Simulation summary

According to Boltzmann equation in r2SCAN, LiScS2 in R-3m, rhombohedral has a ratio of coherence conductivity κc to total lattice thermal conductivity κL at room temperature (BTE with the r2SCAN functional) of 3.69 %, a highest-to-lowest directional ratio of lattice thermal conductivity κl at room temperature obtained by solving the BTE with r2SCAN force constants of 2.81, a smallest principal value of the lattice thermal conductivity tensor at room temperature from the Boltzmann transport equation with r²SCAN of 2.42 W/(m·K), a mean relative phonon linewidth at room temperature (BTE, r2SCAN) of 5.43 % and a lattice thermal conductivity (κxx + κyy + κzz)/3 at room temperature (r2SCAN, BTE) of 5.35 W/(m·K).
According to r2SCAN meta-GGA, ZnAlSbTe in Pmn2_1, orthorhombic has a total magnetic moment per atom of 0.00 μ_B/atom.
At the r2SCAN+rVV10 level, Pd2AsSe in P21/c shows a total magnetic moment per atom of 0.00 μ_B/atom.
At the r2SCAN meta-GGA level, the (001) surface of Zr2NbC2 in C2/m shows a specific surface energy of 2.22 J/m2.
According to r2SCAN+U, Ba2CaCoCr2F14 in C2/c, monoclinic has a formation energy from the elements of -3.53 eV per atom.
According to r2SCAN meta-GGA, MgCd4S5 in I-4 has an ε∞ (r2SCAN) of 5.04.
At the r2SCAN meta-GGA level, Ce2Pt3Al5 in Cmc21 (no spin) shows a formation energy from the elements of -1.01 eV per atom.
At the r2SCAN, with independent particles level, Pd6SnSb in P4/mmm shows a k_film(365 nm) of 2.22 and a film refractive index at 365 nm of 1.91.
According to linear response in LDA, HfNi3Ge2 in C2/m, monoclinic has a highest Stoner factor of 0.59.
At the r2SCAN meta-GGA level, Na3MoN3 in Cc, monoclinic shows a modulus of rigidity (G) of 30 GPa and an E of 76 GPa.
At the r2SCAN+rVV10, for the best-conducting or the mean polarisation level, Ba4Sn9Bi3 in P6_3/mmc, hexagonal shows a lowest plasmon energy (best-conducting or mean polarization) of 11.40 eV.
According to r2SCAN+rVV10, TlLaI(001) surface in P4/nmm, tetragonal has a WF of 3.50 eV.
According to r2SCAN meta-GGA, the (11-2) surface of La3Re2O10 in C2/m has a specific surface energy of 0.89 J/m2.
At the Boltzmann equation in r2SCAN+U level, TaVO4 in I4_1md, tetragonal (remark: without scattering by spins) shows a ratio of maximum to minimum directional lattice thermal conductivity at room temperature from the Boltzmann transport equation with r2SCAN+U of 1.05, a minimum over directions of the lattice thermal conductivity κl at room temperature from Boltzmann transport using r2SCAN with a Hubbard U correction of 10.98 W/(m·K) and an average κ_lat (r2SCAN+U, 300 K) of 11.3 W/(m·K).
At the r2SCAN+rVV10 level, Ti2NbBi in P4_2/mmc, tetragonal shows a highest magnetic moment on any atom of 0.61 Bohr magnetons, a volume magnetization μ0M of 0.27 T, a Fermi-level spin polarization magnitude of 36 % and a FM stabilisation energy against the most favourable competing order of 14 meV per magnetic atom.
According to r2SCAN meta-GGA, Y2(CN2)3 in R-3c has an electron density-of-states effective mass of 5.16 m₀, a hole density-of-states effective mass of 12.07 m₀, a minimum energy separation to the next conduction band for states near the CBM of 0.00 eV, a lightest principal electron mass of 1.01 m₀, a maximum directional electron effective mass of 2.47 m₀ and an absolute CBM offset between spin channels of 0.00 eV.
According to Boltzmann equation in r2SCAN, Sr2Zr7O16 in R-3, rhombohedral (temperature: 300) has a lattice thermal conductivity (κxx + κyy + κzz)/3 at room temperature (r2SCAN, BTE) of 6.01 W/(m·K), a minimum over directions of the r2SCAN lattice thermal conductivity (LTC) at room temperature of 5.70 W/(m·K), a highest-to-lowest directional ratio of lattice thermal conductivity κl at room temperature obtained by solving the BTE with r2SCAN force constants of 1.18, a mean relative phonon linewidth at room temperature (BTE, r2SCAN) of 2.30 % and a ratio of coherence conductivity κc to total lattice thermal conductivity κL at room temperature (BTE with the r2SCAN functional) of 12.00 %.
At the DFT-LDA level, Sc2Fe2Si2C in C2/m, monoclinic shows a TDDFT reflectance at 58.4 nm of 7.8 %, a TDDFT reflectance at 30.4 nm of 2.1 %, a 1/α at 58.4 nm (TDDFT) of 18.3 nm and a 1/α at 30.4 nm (TDDFT) of 11.2 nm.
According to r2SCAN+rVV10, Cd3TeSe2 in P3m1, trigonal has a cell volume per atom of 30.4 Å^3/atom.
At the r2SCAN, harmonic level, monoclinic Li2SnO3 (element: Li) shows a one-dimensional root-mean-square displacement of lithium at 298 K from r2SCAN of 0.155 Å.
According to r2SCAN meta-GGA, ThNiAg in Cmcm, orthorhombic has a formation energy from the elements of -0.33 eV per atom.
According to r2SCAN+rVV10, BiIn2Se3 in Immm, orthorhombic has a cell volume per atom of 26.6 Å^3/atom.
At the TASK level, Cs3Ag3P2 in R-3m shows a calculated band-gap energy of 2.32 eV.
According to r2SCAN meta-GGA, LaGe in Cmcm, orthorhombic has a cell volume per atom of 26.9 Å^3/atom. In the lab, it shows a volume of 26.46 Å³/atom (diffraction).